Q: What does HSE06 give for Sb1 Sc2 Se1 (space group R-3m) ((11-20) biaxial strain, ε = -1.2%)?
A: The cell volume per atom is 22.3 Å^3/atom.

Q: What does PBEsol+DMFT give for Sc2ZrCo3 (space group P4/mmm)?
A: The maximum long-time d-shell magnetic moment in the paramagnetic phase is 0.308 Bohr magnetons, the highest instantaneous on-site magnetic moment of the d electrons is 1.441 Bohr magnetons and the quasiparticle mass enhancement is 1.561.

Task: estimate the r2SCAN+D3(BJ) result for Mo3 Nb1 Se7 Te1 (space group P3m1) ((0001) biaxial strain, ε = -1%).
Answer: density of states within about 0.4 eV of the Fermi energy 0.274 states/eV per atom, E_strain 3.088 meV atom⁻¹ and half-trace of the in-plane stress tensor (compression negative) -2.179 GPa

Q: What does QSGW give for Ba1 K1 P1 (space group F-43m) ((110) plane strained biaxially by +2.4%, remaining dimensions unchanged)?
A: The calculated minimum direct band gap is 2.545 eV.

Task: estimate the HSE06 result for Hf2 In1 V1 (space group P4/mmm) (remark: doubtful: it includes the strain energy of another functional's geometry).
Answer: formation energy -0.13 eV per atom

Task: estimate the OFR2 result for B2 Ti3 Zr1 (space group Cm).
Answer: density of states within about 0.4 eV of the Fermi energy 0.822 states/eV per atom

Task: estimate the PBEsol result for Ca3 Co1 Mn2 P6 Ru3 (space group F222).
Answer: unit-cell edge length a 5.568 Å, unit cell dimension b 9.657 Å, lattice parameter c 16.69 Å, crystallographic density D_x 5.758 g/cm³ and nearest-neighbor distance averaged over all atoms 2.413 Å

Q: What does BEEF-vdW give for Au8 Ni1 (space group I4/mmm) (uniaxial [100] strain of -1%)?
A: The density of states within about 0.2 eV of the Fermi energy is 0.372 states/eV per atom.

Q: What does r2SCAN give for Ti3AuIn2 (space group P4/mmm)?
A: The formation energy is -0.31 eV per atom.

Q: What does HSE06 give for Cu1 In2 Ni2 Pd1 (space group P-6m2)?
A: The density of states within about 0.2 eV of the Fermi energy is 0.346 states/eV per atom.

Task: estimate the PBEsol result for SrCu4Sn (space group F-43m).
Answer: cell volume per atom 16.2 Å^3/atom

Q: What does PBEsol give for B2 Ba2 O6 Zn1 (space group R-3m)?
A: The formation energy is -2.56 eV per atom.

Q: What does r2SCAN+D3(BJ) give for C3H12GaN (space group R3m)?
A: The cell volume per atom is 9.0 Å^3/atom.
As measured, it has a volume of 9.78 Å³/atom (150 K, diffraction).

Task: estimate the PBEsol+D3(BJ) result for BaS (space group Pm-3m) (remark: doubtful).
Answer: direction-averaged hole mass m_h (harmonic mean) 0.387 m0

Q: What does r2SCAN give for Hf1 Rh6 Ti1 (space group P4/mmm) ((001) plane strained biaxially by +2.4%, remaining dimensions unchanged)?
A: The density of states within about 0.2 eV of the Fermi energy is 0.912 states/eV per atom, the E_strain is 26.79 meV atom⁻¹ and the half-trace of the in-plane stress tensor (compression negative) is 11.53 GPa.

Task: estimate the HSE06 result for Ba2C2Br (space group C2/c) (on the lattice of Ba2C2I).
Answer: calculated bandgap 0.00 eV

Task: estimate the rMS-RPBEl result for Hf1 O6 Sc2 Sr1 (space group P-6m2) (remark: doubtful: it includes the strain energy of another functional's geometry).
Answer: formation energy -2.75 eV per atom

Task: estimate the r2SCAN result for Hf2 N6 Nb3 W1 (space group Amm2).
Answer: density of states within about 0.4 eV of the Fermi energy 0.297 states/eV per atom

Task: estimate the vdW-DF3-opt2 result for P1 Sb1 Sc2 Ti2 (space group I4mm) (remark: doubtful: it includes the strain energy of another functional's geometry).
Answer: formation energy -0.92 eV per atom

Q: What does PBEsol give for Sn3Si4C5 (space group P3m1)?
A: The density of states within about 0.4 eV of the Fermi energy is 0.244 states/eV per atom.

Task: estimate the SevenNet-0 (machine-learned potential) result for B1 Ca1 Cu1 Pt3 (space group P6/mmm).
Answer: elastic modulus C44 36.93 GPa, ν_VRH 0.378, aggregate compressional wave velocity V_P 4.079 km s⁻¹, polycrystalline transverse sound velocity 1.804 km s⁻¹ and Debye temperature from elastic constants 240.3 K

Task: estimate the HISS result for Al1 Lu1 Pd1 (space group Pnma) (uniaxial [001] strain of -1.5%).
Answer: calculated bandgap 0.00 eV

Q: What does CAM-B3LYP give for Ca1 Cs2 Mn2 Te4 (space group C2/m) ((010) biaxial strain, ε = +2.4%)?
A: The calculated bandgap is 5.55 eV.

Q: What does r2SCAN+D3(BJ) give for α-tetrathiafulvalene (C6H4S4) (space group P21/c) (P = 6 GPa)?
A: The d_max from C to its first coordination shell is 1.344 Å and the relative volume change is -19.54 %.